formula  space group  theory  result  experiment
Li2O  P63mc  DFT-PBE  formation enthalpy -1.73 eV atom⁻¹  Li2O (Fm-3m): formation enthalpy -143.1 kcal/mol, or -2.068 eV/atom (298.15 K)
MoCo2B4  Immm, #71  DFT-r2SCAN  shear modulus 198.2 GPa; elastic modulus (E) 493 GPa  Young's modulus 420 GPa (nanoindentation)
HgZn2Cl6  C2/m  r2SCAN+rVV10  net magnetic moment μ 0.00 μ_B/atom  -
NaNiH3  Pm-3m, #221  DFT-r2SCAN  ρ 3.70 g cm⁻³; E_coh 2.77 eV atom⁻¹  -
ordered CsRb0.5Li0.5S  P21/m, #11  DFT-r2SCAN  net magnetic moment μ 0.00 μ_B/atom  -
Li4GeSe4  I222, #23  HSEsol  formation enthalpy -1.06 eV atom⁻¹  -
TiCl3  P6322, #182  DFT-PBE  formation enthalpy -1.55 eV atom⁻¹  TiCl3 (trigonal): formation enthalpy -721.7 kJ/mol (298 K)
post-aragonite SrCO3  Pmmn  DFT-HSE06  theoretical electronic band gap 6.61 eV  -